body-centered cubic Mo, under 1.5 GPa by MEAM (force field) → volume 15.5 Å³/atom; vs observed: Mo (Im-3m) at ambient pressure: volume 15.59 Å³/atom (diffraction)
rutile TiO2, biaxial ε∥ = +1.2%, (100) plane by Buckingham (force field) → volume 10.2 Å³/atom; vs observed: unstrained TiO2 (P42/mnm): volume 10.41 Å³/atom (diffraction)
LiNaClBr [#160], under 0.5 GPa by LAK → volume 20.9 Å³/atom
rhombohedral Bi [#166] by DFT (r2SCAN) → volume 36.6 Å³/atom; vs observed: volume 35.38 Å³/atom (diffraction)
TiTaSi2 [#47] by PET-OMat-S (machine-learned potential) → volume 15.3 Å³/atom
alpha-TiCl3 by rev-vdW-DF2 → volume 22.4 Å³/atom; vs observed: volume 24.04 Å³/atom (diffraction)
Nb3CrC2N2 [#187] by MACE-MPA-0 (machine-learned potential) (remark: not the ground state) → volume 10.7 Å³/atom
antiperovskite GaCr3N, biaxial ε∥ = -1.2%, (001) plane by DFT (PBE) → volume 11.0 Å³/atom
V10Sn3Si3 [P-62m], -2.4% biaxial strain in the (10-10) plane by DFT (r2SCAN) → volume 14.5 Å³/atom
Mo3WN2 [#12], biaxial ε∥ = -1%, (010) plane by DFT-LDA → volume 11.6 Å³/atom
3R graphite (C), biaxial ε∥ = -1%, (0001) plane by rev-vdW-DF2 → volume 8.5 Å³/atom; vs observed: unstrained C (R-3m): volume 8.74 Å³/atom (diffraction)
TiZrO4 [#119] by DFT (PBE) → volume 13.2 Å³/atom
HfAl2SrO6 [#155] by DFT (PBEsol) → volume 10.1 Å³/atom
CuO [#36] by DFT (PBE) → volume 11.6 Å³/atom; vs observed: CuO (C2/c): volume 10.11 Å³/atom (diffraction)
V2BiTaLi4O12 [#146] by DFT (PBEsol) → volume 10.1 Å³/atom
low quartz (SiO2) by rVV10 → volume 12.6 Å³/atom; vs observed: volume 12.56 Å³/atom (diffraction)
BaSi6 [#63] by PET-OMat-S (machine-learned potential) → volume 20.3 Å³/atom; vs observed: volume 19.84 Å³/atom (293 K, diffraction)
Co5RhW2 [#38], biaxial ε∥ = +2%, (100) plane by DFT (PBEsol) → volume 12.0 Å³/atom
sudovikovite (PtSe2) by DFT-LDA → volume 19.2 Å³/atom; vs observed: volume 20.18 Å³/atom (diffraction)
TaNaO3 [#62] by DFT (PBEsol) → volume 12.9 Å³/atom; vs observed: volume 12.54 Å³/atom (diffraction)
TiTa2CN2 [#8] by DFT (PBE) → volume 11.4 Å³/atom
InSc4N5 [#12], biaxial ε∥ = -0.8%, (001) plane by DFT (PBE) → volume 11.7 Å³/atom
Ga3InPAs3 [#6], ε_[010] = -2.25%, uniaxial by MACE-MPA-0+D3(BJ) (machine-learned potential) → volume 23.4 Å³/atom
Al3InN4 [Pm-3m], at 3 GPa by PET-OMAD-S (machine-learned potential) → volume 9.5 Å³/atom
Sn8CoLu4 [#25], biaxial ε∥ = -0.5%, (001) plane by DFT (r2SCAN) → volume 23.8 Å³/atom
rhombohedral AgBiSe2 [R-3m] by DFT (PBE) → volume 25.3 Å³/atom; vs observed: volume 24.77 Å³/atom (diffraction)
La8Te [#189], biaxial ε∥ = +4.5%, (11-20) plane by DFT (PBEsol) → volume 35.5 Å³/atom
SnGeSSe3 [#6] by PBE+D3(BJ) → volume 23.0 Å³/atom
BeF2 [#72] by PET-OMAD-S+D3(BJ) (machine-learned potential) → volume 11.1 Å³/atom; vs observed: BeF2 (P6222): volume 12.43 Å³/atom (diffraction)
ZrSe2 [#14] by GFN1-xTB (tight binding) → volume 23.3 Å³/atom
In2Au [#225] by DFT (r2SCAN) → volume 23.6 Å³/atom; vs observed: volume 22.91 Å³/atom (diffraction)
NiAs-type TiS by DFT (PBEsol) → volume 14.3 Å³/atom; vs observed: volume 15.18 Å³/atom (diffraction)